## gallium antimonide, -0.75% uniaxial strain parallel to [110]
LDA results
remark: doubtful: the gap is so narrow that the bands may be crossed or inverted
calculated Eg (direct): 0.116 eV
experiment: unstrained GaSb (F-43m): band gap = 0.67 eV

## AlBP2 (Pm)
PBE0@PBE results
calculated Eg (direct): 2.028 eV